Calculated properties

Calculations on RuTeSe (space group Pmn21) with GW (G0W0@HSE06) yield a calculated minimum vertical band gap of 1.526 eV.

With vdW-DF3-opt2, we obtain for Mg2CdZnO4 (space group P-4m2) a calculated minimum vertical band gap of 1.315 eV.

Calculations on tetragonal Ga<sub>6</sub>AlAs<sub>7</sub> (space group I-4m2) with evGW0@r²SCAN yield a calculated minimum vertical band gap of 1.607 eV.

Calculations on rhombohedral CsO<sub>3</sub>Br (space group R3m) with HSE yield a calculated minimum vertical band gap of 5.875 eV.

With HSE, we obtain for tetragonal LiZn<sub>2</sub>AlS<sub>4</sub> (space group I-42m) a calculated minimum vertical band gap of 4.122 eV.

Calculations on LaLi5F8 (space group I-4m2) with r²SCAN+SOC yield a calculated minimum vertical band gap of 7.647 eV.

Calculations on tetragonal lanthanum oxybromide (LaOBr) (space group P4/nmm) with evGW0@PBEsol yield a calculated minimum vertical band gap of 7.577 eV. In experiments on it, the optical gap is 5.35 eV (powder, diffuse reflectance edge).

Calculations on monoclinic indium niobate (InNbO<sub>4</sub>) (space group C2/m) with vdW-DF3-opt1 yield a calculated minimum vertical band gap of 3.790 eV.

With HISS+SOC, we obtain for Cs2KRbAu2P2 (space group Pm) (at 8 GPa) a calculated minimum vertical band gap of 1.241 eV.

Calculations on SnSi2Ge3 (space group Cm) (+2% biaxial strain in the (001) plane, other dimensions held) with TASK yield a calculated minimum vertical band gap of 1.132 eV.

Calculations on trigonal lithium indium telluride (LiInTe<sub>2</sub>) (space group P-3m1) (+0.75% uniaxial strain parallel to [11-20]) with GW (G0W0@HSE06) yield a calculated minimum vertical band gap of 1.707 eV. In the lab, unstrained LiInTe2 (tetragonal, I-42d) shows a band gap of 1.5 eV (direct).

Calculations on Zn2PN3 (space group Cmc21) with DD-RSH-CAM yield a calculated minimum vertical band gap of 5.782 eV.

With optPBE-vdW, we obtain for SnGe2Si2 (space group Cm) (remark: doubtful: the gap is so narrow that the bands may be crossed or inverted) a calculated minimum vertical band gap of 0.129 eV.

Calculations on rhombohedral ordered Ga<sub>0.5</sub>Al<sub>0.5</sub>O (space group R-3m) (-2.4% uniaxial strain parallel to [1-100]) with HSE (remark: doubtful) yield a calculated minimum vertical band gap of 1.145 eV.

Calculations on rhombohedral ordered Ga<sub>0.8</sub>Al<sub>0.2</sub>Sb<sub>0.2</sub>As<sub>0.8</sub> (space group R3m) with TASK yield a calculated minimum vertical band gap of 0.694 eV.

With SCAN0, we obtain for Cs3Li3P2 (space group R-3m) a calculated minimum vertical band gap of 3.252 eV.

With GGA-PBEsol, we obtain for tetragonal ordered Mg<sub>0.5</sub>Hg<sub>0.5</sub>Te (space group P-4m2) (ε<sub>biax</sub> = +0.5% in the (001) plane) a calculated minimum vertical band gap of 0.590 eV.

With r²SCAN0, we obtain for monoclinic ZrTe<sub>2</sub>S<sub>6</sub> (space group C2/m) (ε<sub>biax</sub> = -3% in the (001) plane) a calculated minimum vertical band gap of 2.082 eV.

With HSE, we obtain for monoclinic ordered In<sub>0.25</sub>Ga<sub>0.25</sub>Al<sub>0.5</sub>N (space group C2/m) (pressurized to 2.5 GPa) a calculated minimum vertical band gap of 3.555 eV.

Calculations on tetragonal Al<sub>3</sub>NP<sub>2</sub> (space group P-4m2) (+3% strain along the [001] axis, no transverse cell relaxation) with GGA-PBEsol yield a calculated minimum vertical band gap of 0.218 eV.

Calculations on YAgSe2 (space group P3m1) with rSCAN yield a calculated minimum vertical band gap of 2.160 eV.

With HISS, we obtain for monoclinic ordered Cd<sub>0.6</sub>Zn<sub>0.4</sub>S<sub>0.2</sub>Te<sub>0.8</sub> (space group Cm) (ε<sub>biax</sub> = -3.6% in the (010) plane) a calculated minimum vertical band gap of 2.080 eV, a ΔE vs. the undeformed cell of 21.89 meV per atom and an average in-plane stress (σ<sub>xx</sub> + σ<sub>yy</sub>)/2 (tensile > 0) of -3.258 GPa.

Calculations on orthorhombic ordered Mg<sub>0.75</sub>Hg<sub>0.25</sub>S (space group Cmmm) (sheared by +3.6% between the [100] and [010] axes) with AM05 yield a calculated minimum vertical band gap of 0.436 eV.

Calculations on rhombohedral magnesium telluride (MgTe) (space group R3m) with LC-ωPBE yield a calculated minimum vertical band gap of 7.845 eV. Experimentally, MgTe (F-43m) has a band gap of 3.6 eV.